First-principles data

Calculations on Al2AsP in P3m1 with PET-MAD-S 1.6 (machine-learned potential) yield a formation energy per atom of -0.7 eV per atom. With GGA-PBE, we obtain for GeSb2S4 in R3m (remark: doubtful: it includes the strain energy of another functional's geometry) a formation energy per atom of -0.2 eV per atom. Calculations on NiRu in R-3m with GGA-PBEsol yield a formation energy per atom of 0.2 eV per atom. With GGA-PBEsol, we obtain for MoCrGe2S2 in P2/m (remark: not the ground state) a formation energy per atom of -0.2 eV per atom. Calculations on SrPd2AsP in I4mm with LAK (remark: doubtful: it includes the strain energy of another functional's geometry) yield a formation energy per atom of -0.8 eV per atom. With GGA-PBE, we obtain for CoNiSiS4 in Cm (remark: doubtful: it includes the strain energy of another functional's geometry) a formation energy per atom of -0.4 eV per atom. Calculations on YTaO4 in P-4m2 with GGA-PBE yield a formation energy per atom of -3.1 eV per atom. As measured, YTaO4 (M' monoclinic, P2/c) has a formation enthalpy of -2067 kJ/mol (powder, 298 K, oxide melt solution calorimetry with literature oxide enthalpies). With GGA-PBEsol, we obtain for SbNbO4 in Cmmm a formation energy per atom of -2.1 eV per atom. Calculations on TaRuC2 in P-6 with r²SCAN yield a formation energy per atom of 0.3 eV per atom. With GGA-PBE, we obtain for VSO5 in Pnma a formation energy per atom of -1.7 eV per atom. Experimentally, VSO5 (phase not stated) has a formation enthalpy of -312.5 kcal/mol, or -1.936 eV/atom (298 K). Calculations on VWMo2S8 in P3m1 with PBE+D3(BJ) yield a formation energy per atom of -1.0 eV per atom. With PET-OMat-S (machine-learned potential), we obtain for Al6Se7 in P21/m a formation energy per atom of -0.6 eV per atom. Calculations on Ti7Cr2Ni9 in P-3 with GGA-PBE yield a formation energy per atom of -0.3 eV per atom. With r2SCAN+rVV10, we obtain for NbMo3S7Se in Pm (remark: doubtful: it includes the strain energy of another functional's geometry) a formation energy per atom of -1.1 eV per atom. Calculations on Nb5TiN6 in P-3m1 with DFT-LDA (remark: doubtful: it includes the strain energy of another functional's geometry) yield a formation energy per atom of -1.5 eV per atom. With GGA-PBEsol, we obtain for Na4OsN2S in P4/mmm a formation energy per atom of -0.4 eV per atom. With MACE-MPA-0 (machine-learned potential), we obtain for In2AlP3 in P3m1 a formation energy per atom of -0.3 eV per atom. Calculations on W3MoSe6Te2 in Pm with PBE+D3(BJ) yield a formation energy per atom of -0.5 eV per atom. With GGA-PBE, we obtain for LiCuH2 in P4/mmm a formation energy per atom of -0.1 eV per atom. With MACE-MPA-0 (machine-learned potential), we obtain for FeCoNi in I4mm a formation energy per atom of 0.0 eV per atom. With GGA-PBEsol, we obtain for TiMoCN in R3m a formation energy per atom of -0.9 eV per atom. Calculations on tetragonal WO3 in P4/ncc with r²SCAN (remark: doubtful: it includes the strain energy of another functional's geometry) yield a formation energy per atom of -2.3 eV per atom. When WO3 (P21/c) is measured, the formation enthalpy is -201.45 kcal/mol (298 K, yellow form). Calculations on Nb4ZrC2N3 in P-6m2 with GGA-PBEsol yield a formation energy per atom of -0.9 eV per atom. Calculations on CaCu2P2 in I4/mmm with r²SCAN yield a formation energy per atom of -0.7 eV per atom. With GGA-PBE, we obtain for PbSi2C3 in I-4m2 a formation energy per atom of 0.5 eV per atom. Calculations on YSi2NbO8 in I-4 with GGA-PBEsol yield a formation energy per atom of -3.0 eV per atom. Calculations on CaMgAsI in Pmm2 with PET-MAD-S 1.6 (machine-learned potential) yield a formation energy per atom of -1.1 eV per atom. Calculations on Cr3CuN in Pm-3m with GGA-PBEsol yield a formation energy per atom of -0.2 eV per atom. With PET-OMat-S (machine-learned potential), we obtain for Mg2Cd2Se3Te in Cm a formation energy per atom of -0.9 eV per atom. Calculations on NbWCo6 in P-6m2 with GGA-PBEsol yield a formation energy per atom of -0.2 eV per atom. Calculations on tetragonal NaNbO3 in P4/mbm with DFT-LDA (remark: doubtful: it includes the strain energy of another functional's geometry) yield a formation energy per atom of -2.8 eV per atom. In experiments on NaNbO3 (Pbcm), the formation enthalpy is -1315.9 kJ/mol (298 K). With GGA-PBE, we obtain for an atomically thin sheet of MoS2 a formation energy per atom of -0.9 eV per atom.